Computed values

Cd6HgS3Te4 (R3m); PET-MAD-S 1.6 (machine-learned potential); volume: 30.8 A^3/atom
As4 Au4 Sr1 (#87); DFT-PBEsol; volume: 22.6 A^3/atom
Al2 Fe2 Ir2 Ni1 Ti1 (#115); WC (remark: not the ground state); volume: 12.7 A^3/atom
O3 Sb1 Sc1 (#160); DFT-r2SCAN; volume: 14.9 A^3/atom
Ag1 Ru5 W4 (#12); DFT-r2SCAN; volume: 14.7 A^3/atom
As2 Na5 Rb1 (#156); r2SCAN0; volume: 28.0 A^3/atom
Al3 Si2 Y2 (#12); DFT-r2SCAN; volume: 19.0 A^3/atom [experiment: volume 19.11 Å³/atom (293 K, diffraction)]
C2H8CdI2N4O2 (#14); SevenNet-l3i5+D3(BJ) (machine-learned potential); volume: 13.3 A^3/atom
Al1 Se1 Zr3 (#63); HSEsol; volume: 20.8 A^3/atom
B3 Ga2 N6 Sc1 (#189); rev-vdW-DF2 (remark: doubtful: it relaxed to a cell whose proportions differ from the given one's by over 8%); volume: 13.3 A^3/atom
Ni2 Sb1 Sc1 (#225); SevenNet-0 (machine-learned potential); volume: 15.1 A^3/atom
Al2 As1 P1 (#156); GFN1-xTB (tight binding); volume: 21.5 A^3/atom
YGe2 (I41/amd), +1% biaxial strain in the (001) plane; DFT-HSE06; volume: 21.9 A^3/atom
Ge6 Na1 (#63); DFT-HSE06; volume: 22.4 A^3/atom
In2 S1 Sn1 (#122), (001) plane strained biaxially by +1.5%; WC; volume: 31.5 A^3/atom
C14H16N2Te6 (P-1), at 4 GPa; PET-OMat-S+D3(BJ) (machine-learned potential); volume: 11.0 A^3/atom
C2 Nb1 Zr1 (#164); MS1; volume: 12.1 A^3/atom
Cu2 Ge1 Pb1 S2 Se2 (#5); DFT-PBEsol (remark: doubtful: it relaxed to a cell whose proportions differ from the given one's by over 8%); volume: 21.7 A^3/atom
Nb1 Te1 (#194), (11-20) plane strained biaxially by -1%; DFT-r2SCAN; volume: 23.3 A^3/atom
Cd1 Cu2 O3 (#65); MACE-MPA-0 (machine-learned potential); volume: 12.1 A^3/atom
Ge3 Hf2 Si1 V6 (#5); DFT-PBEsol; volume: 14.8 A^3/atom
Bi2 O1 S2 (#129); HSE06+D3(BJ); volume: 20.8 A^3/atom
MnPd2Au (Fm-3m); TM; volume: 15.3 A^3/atom
Bi1 Zr1 (#198); mBEEF; volume: 24.0 A^3/atom [experiment: Bi1 Zr1 (Cmcm): volume 24.80 Å³/atom (293 K, diffraction)]
O2 S1 Yb2 (#164), P = 3 GPa; PET-OMat-S (machine-learned potential); volume: 15.3 A^3/atom
Lu1 Zr8 (#191); r2SCAN+SOC; volume: 23.5 A^3/atom
F6 Ge1 K2 (#225); DFT-r2SCAN; volume: 15.0 A^3/atom [experiment: F6 Ge1 K2 (P-3m1): volume 14.13 Å³/atom (diffraction)]
C8H6O2 (#14); r2SCAN+D4; volume: 10.0 A^3/atom
Br2 Cl4 Cs1 Pt1 Rb1 (#119); DFT-PBEsol; volume: 29.6 A^3/atom
Al6C3N2 (R-3m), -1% uniaxial strain along [1-100]; DFT-r2SCAN; volume: 11.1 A^3/atom [experiment: unstrained Al6C3N2 (R-3m): volume 11.08 Å³/atom (diffraction)]
Au4 Hf1 Zn1 (#12); MACE-MPA-0 (machine-learned potential); volume: 17.9 A^3/atom
O6 Pb1 Sn1 Ti2 (#225), P = 4 GPa; SevenNet-l3i5 (machine-learned potential); volume: 12.2 A^3/atom